Calculated properties

Compound & Space group & Case & Method & Remark & Result & measured \\
\hline
La₄Ti₃O₁₂ & R-3 & +2.25% equibiaxial strain in (0001) & DFT-PBEsol & without LO-TO splitting & top zone-centre optical mode 710 1/cm & - \\
Zn₃Al₂Te₆ & R3 & - & DFT (LDA) & - & theoretical Eg (direct) 1.647 eV & - \\
Ca₂RuN₂ & I4/mmm & - & PBEsol+DMFT & - & largest local d moment surviving at long times in the paramagnet 0.305 μ_B; largest equal-time local magnetic moment of any d shell 1.472 μ_B; quasiparticle mass renormalization 1.247 & - \\
ordered Mg₀.₂₅Hg₀.₇₅Te & P-43m & - & TPSS & - & V/N 36.0 Å3/atom & - \\
MgHfF₆ & Fm-3m & - & DFT (LDA) & - & mean high-frequency relative permittivity 2.008; mean long-wavelength refractive index 1.417; optical anisotropy Δn (ne − no) 0.000; lowest ω_opt(Γ) (< 0 if imaginary) -54.05 1/cm & - \\
t-elemental selenium & - & +0.8% equibiaxial strain in (11-20) & r2SCAN+D3(BJ) & doubtful: two programs disagree under rev-vdW-DF2 & lattice parameter a 4.331 Å & unstrained Se (hexagonal (hP3), P3121): a = 4.366, c = 4.959 Å \\
RhSn₂ & Fm-3m & +2% equibiaxial strain in (001) & rev-vdW-DF2 & - & V/N 23.1 Å3/atom & unstrained RhSn2 (I4/mcm): volume 19.37 Å³/atom (diffraction) \\
Sn2Ge5Si & P3m1 & -3% uniaxial strain along [0001] & DFT-r2SCAN & - & lattice parameter a 4.177 Å; lattice constant c 13.22 Å; density 5.225 g/cm3; average nearest-neighbor distance 2.471 Å; minimum distance from Sn to its nearest neighbors 2.558 Å; longest Sn–X distance (X = first-shell neighbor) 2.626 Å & - \\
Rh₂Ga₂Ge & P-3m1 & - & DFT-HSE06 & - & B0 166 GPa & - \\
AgMn₂GaSe₄ & I-42m & - & DFT-PBEsol & not the ground state & V/N 24.2 Å3/atom & - \\
CdHgBe2Te4 & P3m1 & - & evGW0@r2SCAN & - & theoretical electronic band gap 1.53 eV & - \\
BNbO₄ & F-43m & -1% equibiaxial strain in (001) & DFT-HSE06 & - & theoretical electronic band gap 6.04 eV & - \\
CsScTe₂ & Ama2 & - & SOGGA & - & electron effective mass m* 1.77 m₀ & - \\
In₃AlPAs₃ & Pmm2 & at 2 GPa & DFT (LDA) & - & V/N 24.5 Å3/atom & - \\
Sb₂S₂Te & R-3m & -1.5% equibiaxial strain in (0001) & optB86b-vdW & - & V/N 26.5 Å3/atom & - \\
HfNbSi₂C₄ & P3m1 & - & optB88-vdW & - & V/N 12.8 Å3/atom & - \\
ScAl₂N₃ & I-4m2 & uniaxial [001] strain of +2% & DFT-r2SCAN & - & E(ε) − E(0) 2.174 meV per atom; σ (uniaxial, tension positive) 3.177 GPa & - \\
Cs₂ThBr₆ & P-3m1 & - & r2SCAN+D4 & - & V/N 38.7 Å3/atom & - \\
CsRb₂CeCl₆ & R3 & - & MGGAC & - & largest single-site spin moment (m_max) 1.045 μ_B & - \\
HgZnSeTe & Cc & - & AK13 & - & theoretical Eg (direct) 1.009 eV & - \\
scandium monotelluride & P6₃/mmc & (0001) biaxial strain, ε∥ = +1.6%, ε⊥ = 0 & DFT-r2SCAN & - & lowest ω_opt(Γ) (< 0 if imaginary) 71.42 1/cm & - \\
Cd₂MgHg₂ZnS₆ & Cm & -1% equibiaxial strain in (001) & PET-OMAD-S (machine-learned potential) & - & E(ε) − E(0) 1.101 meV per atom; mean in-plane stress σ∥ (positive = tensile) -0.755 GPa & - \\
H5NBr2 & Imm2 & - & rVV10 & - & lowest ω_opt(Γ) (< 0 if imaginary) 62.73 1/cm & - \\
CaMgSn & P4/nmm & - & DFT-r2SCAN & without LO-TO splitting & top zone-centre optical mode 266 1/cm & - \\
La₂TaNb₃Ru₄ & C222 & - & BLYP & doubtful: it includes the strain energy of another functional's geometry & ΔHf -0.35 eV atom⁻¹ & - \\
Au₂Cu₂In & C2/m & - & DFT-PBEsol & - & density of states N(E) averaged over approximately EF ± 0.2 eV 0.294 states/eV per atom; ρ0λ averaged over transport directions 8.862 10⁻¹⁶ Ω m² & - \\
SnSi₅ & Imm2 & uniaxial [001] strain of -1.5% & DFT-r2SCAN & - & E(ε) − E(0) 1.786 meV per atom; σ (uniaxial, tension positive) -1.692 GPa & - \\
iodine(III) chloride & P-1 & - & HSE06+D3 & - & theoretical Eg (direct) 2.996 eV & - \\
MgCdVO₄ & Cm & - & DFT-r2SCAN & doubtful: the cell and its end members may not have kept one structure & mixing energy relative to Mg₂VO₄ and Cd₂VO₄ in the C2/m structure 11.70 meV per atom & - \\
InGa₂AlAs₄ & Amm2 & uniaxial [100] strain of -1% & DFT-PBEsol & without LO-TO splitting & top zone-centre optical mode 351 1/cm & - \\
Be₂Zn₄S₂TeSe₃ & C2 & - & PET-MAD-S 1.6 (machine-learned potential) & - & polycrystalline transverse sound velocity 2.814 km s⁻¹; Debye temperature from elastic constants 340.1 K & - \\
copper monoxide & P4₂/mmc & under uniaxial strain of -2.4% in the [100] direction, other dimensions fixed & DFT-r2SCAN & - & average nearest-neighbor distance 1.916 Å; minimum distance from Cu to its nearest neighbors 1.911 Å; longest Cu–X distance (X = first-shell neighbor) 1.928 Å & - \\